Calculated properties

Compound  Space group  Case  Theory  Result  experiment
ScGeSbSe₄  #67  -  PET-OMat-S (machine-learned potential)  incompressibility 52 GPa  -
brookite TiO₂  -  +0.8% biaxial strain in the (010) plane  rigid-ion Morse (force field)  atomic volume 10.9 Å3/atom  unstrained TiO2 (Pbca): volume 10.72 Å³/atom (diffraction)